First-principles data

Task: estimate the SevenNet-l3i5 (machine-learned potential) result for Ni3In2Bi2 [C2/m].
Answer: shear modulus (Hill average) 24.88 GPa, Young's modulus (Hill average) 68.29 GPa, Poisson's ratio (Hill average) 0.372, longitudinal speed of sound in a polycrystal 3.516 km/s, transverse speed of sound in a polycrystal 1.586 km/s and elastic Debye temperature 197.0 K

Task: estimate the PBE0 result for SiGe4C3 [P-43m] (remark: doubtful: it includes the strain energy of another functional's geometry).
Answer: energy of mixing from Si5C3 and Ge5C3 in the P-43m structure 56.32 meV/atom

Q: What does PBEsol give for the SiGe(11-20) surface [R-3m] (3.9 Å slab, dangling bonds saturated with H)?
A: The electron affinity is 2.9 eV.

Q: What does PBEsol give for a neutral Mg interstitial in β-NaFeO2-type magnesium silicon nitride (supercell size: 32 atoms)?
A: The theoretical widest gap near the Fermi level is 2.362 eV and the theoretical gap between filled and empty levels is 0.851 eV.
In the lab, undoped MgSiN2 (wurtzite-type superstructure, orthorhombic, Pna21) shows a band gap of 5.6 eV (powder, X-ray absorption and emission spectroscopy).